Formula & Symmetry & System & Theory & Remark & Result & experimental value \\
\hline
HgZnS$_{2}$ & R3m & - & Stillinger-Weber (force field) & - & volume 22.3 Å³/atom & - \\
MgZn$_{7}$SeTe$_{7}$ & Cm & neutral zinc monovacancy (site 1 of 7), 32-atom supercell, elemental reference states & r2SCAN & - & formation energy 2.63 eV & - \\
CaMgGe(001) slab & Pnma & 12.4 Å thick film & HSE06 & - & calculated band gap 0.34 eV & - \\
InCrO$_{2}$(11$\bar{2}$0) slab & R$\bar{3}$m & 7.5 Å thick film & PBEsol & - & net magnetic moment 0.64 μB/atom & - \\
InGa$_{3}$P$_{3}$As & Cm & neutral phosphorus antisite on the gallium site (site 1 of 4), 32-atom simulation cell & r2SCAN & - & mean outward shift of the defect site's first shell of neighbours 0.051 Å; largest shift of a host atom 0.348 Å & - \\
Au$_{3}$Ge$_{2}$(110) slab & P$\bar{1}$ & 8.9 Å thick film & HSE06 & doubtful & density of states within about 0.2 eV of the Fermi level 0.274 states/eV per atom & - \\
Mg2In9Ga & P4/mmm & - & AM05 & - & density of states within about 0.4 eV of the Fermi level 0.429 states/eV per atom & - \\
Ag$_{3}$PtAlGa & Pm & - & SevenNet-l3i5 (machine-learned potential) & - & formation energy -0.25 eV/atom & - \\
ferroelectric LN & R3c & antimony-for-lithium substitution, 1 in every 8 substituted & LDA & - & largest spin moment on one atom 0.001 μB & - \\
In$_{6}$Ga$_{2}$P$_{3}$As$_{5}$ & P1 & neutral indium monovacancy (site 5 of 6), 32-atom supercell, elemental reference states & PET-OMat-S (machine-learned potential) & - & formation energy 3.27 eV & - \\
Bi2SbTe & R-3m & (10-10) surface, 6.6 Å film & PBEsol & - & calculated band gap 0.00 eV & - \\
TiW$_{2}$NbO$_{8}$(010) slab & Imm2 & 10.3 Å thick film & PBEsol & - & surface energy 1.19 J/m2 & - \\
CeLaO$_{2}$ & R$\bar{3}$m & yttrium-for-lanthanum substitution, 1 in every 7 substituted & r2SCAN & - & lattice constant a 3.558 Å; lattice constant c 17.41 Å; mean distance from the doped site to its 6 nearest neighbours 2.378 Å; change in volume per atom -1.425 % & - \\
MgCdSSe(010) slab & Pmc2$_{1}$ & 7.2 Å thick film & HSE06 & - & calculated smallest direct gap 2.945 eV & - \\
FeGaIr2PdTi2Zn & I212121 & - & PBEsol & - & formation energy -0.64 eV/atom & - \\
GdCu4In & F-43m & - & PBEsol+SOC & - & largest spin moment on one atom 6.744 μB; largest orbital moment on one atom, in size 0.049 μB & ordered moment = 6.9 μB (for Gd, 2 K, hot-neutron powder diffraction) \\
Cs2PdTe2 & Pbam & - & r2SCAN & - & elastic Debye temperature 115.2 K & - \\
2H-MoS2 & P63/mmc & Pt substituting for Mo, 1 in 8 & r2SCAN & doubtful: it includes the strain energy of another functional's geometry & substitution energy 4.61 eV & - \\
chalcopyrite copper aluminium diselenide & I$\bar{4}$2d & palladium-for-aluminum substitution, 1 in every 10 substituted & HSE06 & doubtful & net spin moment of the cell 3 μB; largest spin moment on one atom 0.863 μB & - \\
MnBi$_{2}$GeS$_{6}$ & R3 & - & r2SCAN & not the ground state; doubtful: the moment doesn't fit the electron count, so bands are partly filled on this k-mesh & largest spin moment on one atom 3.444 μB & - \\
Sc$_{7}$GaN$_{8}$ & C2/m & oxygen-for-nitrogen substitution (site 2 of 4), 1 in every 24 substituted & r2SCAN+rVV10 & - & substitution energy -3.21 eV & - \\
TaCo$_{6}$Al$_{5}$(010) slab & Cmmm & 6.1 Å thick film & HSE06 & doubtful: it includes the strain energy of another functional's geometry & surface energy 1.86 J/m2 & - \\
PtTeSe$_{4}$ & C2/m & ultrathin sheet, 1 monolayer & r2SCAN+D3(BJ) & - & formation energy -0.06 eV/atom & - \\
Ga$_{2}$Al$_{5}$P$_{5}$As$_{2}$ & Cm & - & optB88-vdW & doubtful: it includes the strain energy of another functional's geometry & formation energy -0.62 eV/atom & - \\
Zr4C3P & R-3m & (11-20) surface, 5.1 Å film & MACE-MPA-0 (machine-learned potential) & - & surface energy 2.62 J/m2 & - \\
MoSn2O6 & P42/mnm & (001) surface, 14.6 Å film & MACE-MPA-0 (machine-learned potential) & - & surface energy 0.95 J/m2 & - \\
Pt2CuIn & I4/mmm & (100) surface, 4.0 Å film & r2SCAN & - & mean distance to the nearest neighbour 2.662 Å; distance between the film's outermost nuclei 2.533 Å; shortest distance between two atoms 2.615 Å & - \\
Co$_{2}$FeAl & Fm$\bar{3}$m & antimony-for-iron substitution, 1 in every 8 substituted & PBEsol & - & net spin moment of the cell 36.79 μB; largest spin moment on one atom 2.793 μB & - \\
ScPd$_{7}$Ga$_{2}$(100) slab & I4/mmm & 6.0 Å thick film & r2SCAN & - & work function 4.48 eV & - \\
Hf$_{6}$ZrNbN$_{8}$ & Cm & - & HSE06 & - & density of states within about 0.4 eV of the Fermi level 0.274 states/eV per atom & - \\
ScPtNiSn & F-43m & neutral Sn vacancy, 32-atom cell & BEEF-vdW & - & density of states within about 0.4 eV of the Fermi level 0.592 states/eV per atom & - \\
Na$_{3}$SmBr$_{6}$ & R$\bar{3}$ & - & r2SCAN & - & net magnetic moment 0.50 μB/atom & - \\